* Ge2As2Te5 in P-3m1: r²SCAN+rVV10 lattice parameter a 4.112 Å, c 16.86 Å; vs lab value: a = 4.084, c = 17.01 Å (trigonal)
* Ca2Cu4GeAs3 in C222, Pb-on-As substitution (4-fold site), sublattice concentration 1/9: DFT-r2SCAN lattice parameter a 5.800 Å, unit-cell parameter b 5.857 Å, c 10.48 Å, ⟨d⟩ from the doped site to its 4 NNs 2.668 Å, lattice volume change on a per-atom basis 2.179 %
* Ti2VCN2 in I4/mmm, Ni-on-vanadium substitution, sublattice concentration 1/5: DFT-r2SCAN lattice parameter a 2.949 Å, c 12.94 Å, ⟨d⟩ from the doped site to its 6 NNs 2.140 Å, lattice volume change on a per-atom basis 0.411 %
* CsNiC2N2Cl in I4/mmm, Au-on-Ni substitution (next to 4 C), sublattice concentration 1/4: DFT-r2SCAN lattice parameter a 7.161 Å, c 11.35 Å, ⟨d⟩ from the doped site to its 4 NNs 2.059 Å, lattice volume change on a per-atom basis 4.749 %
* Ca4SeTe3 in Cmmm, I-on-Se substitution, sublattice concentration 1/4: DFT-r2SCAN lattice parameter a 8.899 Å, unit-cell parameter b 12.59 Å, c 4.454 Å, ⟨d⟩ from the doped site to its 6 NNs 3.299 Å, lattice volume change on a per-atom basis 1.060 %
* rhombohedral Sb in R-3m, substitutional Au, Au doping level: 1.85%: DFT-r2SCAN lattice parameter a 4.313 Å, c 11.53 Å, ⟨d⟩ from the doped site to its 6 NNs 2.947 Å, lattice volume change on a per-atom basis -1.972 %
* La2RuNi3As4 (lanthanum ruthenium nickel arsenide) in C222, P-on-As substitution (site 2 of 3), sublattice concentration 1/12: DFT-r2SCAN lattice parameter a 5.973 Å, unit-cell parameter b 5.971 Å, c 9.657 Å, ⟨d⟩ from the doped site to its 4 NNs 2.291 Å, lattice volume change on a per-atom basis -0.680 %
* In3AlP3As in Pmm2, Ge-on-As substitution, sublattice concentration 1/4: DFT-r2SCAN lattice parameter a 4.107 Å, unit-cell parameter b 8.276 Å, c 5.868 Å, ⟨d⟩ from the doped site to its 4 NNs 2.579 Å, lattice volume change on a per-atom basis 0.087 %
* Hf3AlN in Cmcm, Ta substituting for Hf (15-fold site), 1 in 18: DFT-r2SCAN lattice parameter a 3.297 Å, unit-cell parameter b 11.30 Å, c 8.839 Å, ⟨d⟩ from the doped site to its 2 NNs 2.209 Å, lattice volume change on a per-atom basis -0.900 %
* AgAlTe2 in I-42d, C substituting for Al, 1 in 8: DFT-r2SCAN lattice parameter a 6.344 Å, c 11.88 Å, ⟨d⟩ from the doped site to its 4 NNs 2.332 Å, lattice volume change on a per-atom basis -2.778 %
* β-Ti3Au in Pm-3n, Hf substituting for Ti, 1 in 24: DFT-r2SCAN lattice parameter a 5.101 Å, ⟨d⟩ from the doped site to its 14 NNs 2.994 Å, lattice volume change on a per-atom basis 1.000 %
* In2PBi in I-42d: DFT-r2SCAN lattice parameter a 6.405 Å, c 12.30 Å
* SnGeSSe in P21/m: r²SCAN+rVV10 lattice parameter a 4.444 Å, unit-cell parameter b 3.898 Å, c 11.21 Å, theoretical density 5.170 g/cm3, average nearest-neighbor distance ⟨dNN⟩ 2.522 Å, β (conventional cell) 90.66 degrees
* AgCu8Se6 (silver copper selenide) in R-3: DFT-r2SCAN lattice parameter a 6.799 Å, c 20.84 Å
* TiNi4 in I4/m: DFT-r2SCAN lattice parameter a 5.639 Å, c 3.550 Å, theoretical density 8.315 g/cm3, average nearest-neighbor distance ⟨dNN⟩ 2.453 Å, average distance between Ti and its 12 nearest neighbours 2.533 Å
* LaPd2Ge (lanthanum palladium germanide) in Pnma: DFT-r2SCAN lattice parameter a 7.789 Å, unit-cell parameter b 6.970 Å, c 5.858 Å
* CsNaPbF6 (cesium sodium lead fluoride) in P312, In-on-Pb substitution, In doping level: 25%: DFT-r2SCAN lattice parameter a 5.931 Å, c 6.250 Å, ⟨d⟩ from the doped site to its 6 NNs 2.063 Å, lattice volume change on a per-atom basis -0.907 %
* σ-Ni2P2O7: DFT-HSE06 (remark: not the ground state) lattice parameter a 4.477 Å, unit-cell parameter b 9.915 Å, c 5.221 Å, theoretical density 4.210 g/cm3, average nearest-neighbor distance ⟨dNN⟩ 1.616 Å, β (conventional cell) 97.45 degrees; vs lab value: a = 4.475, c = 5.212 Å (diffraction, on the paper's own axes); Ni2P2O7 (β, C2/m): density 4.1698 g/cm³ (single crystal, 853 K, X-ray density, high-temperature Weissenberg X-ray)
* Hf2ZrSe4Te2 in Cm: HSE06+D3 lattice parameter a 14.60 Å, unit-cell parameter b 3.835 Å, c 9.321 Å, theoretical density 6.821 g/cm3, average nearest-neighbor distance ⟨dNN⟩ 2.702 Å, β (conventional cell) 108.0 degrees
* RhMnSe4 (rhodium manganese selenide) in P-1: rev-vdW-DF2 lattice parameter a 3.606 Å, unit-cell parameter b 6.170 Å, c 6.366 Å, theoretical density 6.679 g/cm3, average nearest-neighbor distance ⟨dNN⟩ 2.471 Å, average distance between Rh and its 6 nearest neighbours 2.495 Å
* Sn3CuO4, F substituting for O (next to 4 Sn) in a sheet, 1 in 16: DFT-r2SCAN lattice parameter a 4.029 Å, unit-cell parameter b 7.097 Å, geometric thickness (center to center of the outermost atoms) 2.644 Å, ⟨d⟩ from the doped site to its 4 NNs 2.372 Å, ΔA_atom/A_atom 0.464 %
* LaRhCuZn in R3m: DFT-r2SCAN lattice parameter a 4.300 Å, c 14.66 Å
* ZrTi3V8 in P3m1, Hf substituting for V (site 1 of 4), 1 in 24: DFT-r2SCAN lattice parameter a 5.100 Å, c 8.190 Å, ⟨d⟩ from the doped site to its 6 NNs 2.662 Å, lattice volume change on a per-atom basis 1.588 %
* LaNiGe (lanthanum nickel germanide) in P4/nmm: DFT-r2SCAN lattice parameter a 4.272 Å, c 6.881 Å